First-principles data

Ir$_2$Ru [Immm, #71]; SevenNet-l3i5 (machine-learned potential) (remark: without LO-TO splitting); maximum zone-center phonon frequency (no LO-TO splitting): 189 cm-1
MgAl$_2$GeN$_4$ [I-42m, #121]; N12 (remark: without LO-TO splitting); maximum zone-center phonon frequency (no LO-TO splitting): 733 cm-1
NaBiSn$_2$O$_6$ [R3, #146]; DFT-PBEsol (remark: without LO-TO splitting); maximum zone-center phonon frequency (no LO-TO splitting): 699 cm-1
Lu$_2$SbTe [R3m, #160]; PET-MAD-S 1.6 (machine-learned potential) (remark: without LO-TO splitting); maximum zone-center phonon frequency (no LO-TO splitting): 157 cm-1
1T-PdSe$_2$ [P-3m1, #164], +2% strain along [0001], no Poisson relaxation; DFT (r2SCAN) (remark: without LO-TO splitting); maximum zone-center phonon frequency (no LO-TO splitting): 232 cm-1; vs experiment: unstrained PdSe2 (orthorhombic puckered pentagonal layered, Pbca): highest zone-centre phonon = 271.5 cm⁻¹ (300 K, Raman)
Ba$_2$HgO$_2$Cl$_2$ [C2/m, #12], at the lattice parameters of Sr$_2$HgO$_2$Cl$_2$; DFT-PBEsol (remark: without LO-TO splitting); maximum zone-center phonon frequency (no LO-TO splitting): 618 cm-1
RhNi$_3$Zn$_4$ [P4/mmm, #123]; DFT-PBEsol (remark: without LO-TO splitting); maximum zone-center phonon frequency (no LO-TO splitting): 277 cm-1
Mo$_3$S$_3$Se$_2$Te [P3m1, #156], -0.8% [1-100] uniaxial strain; BEEF-vdW (remark: doubtful: differences from other cells or methods may come from unequal k-meshes, smearings or other settings; without LO-TO splitting); maximum zone-center phonon frequency (no LO-TO splitting): 437 cm-1
Ca$_2$Ni$_4$B$_4$ON [Cmmm, #65]; PET-OMat-S (machine-learned potential) (remark: without LO-TO splitting); maximum zone-center phonon frequency (no LO-TO splitting): 1257 cm-1
PdAgN2 [P63/mmc]; DFT-PBEsol (remark: without LO-TO splitting); maximum zone-center phonon frequency (no LO-TO splitting): 682 cm-1
CaAlGaSe4 [Ama2]; DFT (r2SCAN) (remark: without LO-TO splitting); maximum zone-center phonon frequency (no LO-TO splitting): 397 cm-1
Rb2CdF2Cl2 [I4/mmm], at 4.5 GPa; DFT (r2SCAN) (remark: without LO-TO splitting); maximum zone-center phonon frequency (no LO-TO splitting): 403 cm-1
InAl$_3$P$_3$As [Pm, #6], at the lattice parameters of GaAl$_3$P$_3$As; DFT (r2SCAN) (remark: without LO-TO splitting); maximum zone-center phonon frequency (no LO-TO splitting): 474 cm-1
TiNbMo$_3$Al [Amm2, #38]; PET-MAD-S 1.6 (machine-learned potential) (remark: without LO-TO splitting); maximum zone-center phonon frequency (no LO-TO splitting): 335 cm-1
TiZrCrRu [P4mm, #99]; MACE-MPA-0 (machine-learned potential) (remark: without LO-TO splitting); maximum zone-center phonon frequency (no LO-TO splitting): 249 cm-1
LaTiNi2Zn [I-4m2]; SevenNet-l3i5 (machine-learned potential) (remark: without LO-TO splitting); maximum zone-center phonon frequency (no LO-TO splitting): 211 cm-1